DFT results

| Crystal | Symmetry | System | Theory | Result | expt. |
|---|---|---|---|---|---|
| ZrHfO4 | Pmmn | - | LDA | electron band mass 0.84 m_0 | - |
| BiLi2SbS4 | Pmma | at 0.5 GPa | r²SCAN | calculated bandgap energy 0.00 eV | - |
| lithium hexafluoromanganate(IV) (Li2MnF6) | P-3m1 | biaxially strained by -1% in the (0001) plane | MACE-MPA-0 (machine-learned potential) | atomic volume 10.8 A^3/atom | unstrained Li2MnF6 (P-3m1): volume = 10.44 Å³/atom (diffraction) |
| Mg2Na2CS | P4mm | +1.5% equibiaxial strain in (001), other strain components zero | GGA-PBEsol | direction-averaged hole mass mh (harmonic mean) 0.847 m_0; E_strain 2.576 meV atom⁻¹; mean in-plane stress σ∥ (positive = tensile) 1.522 GPa | - |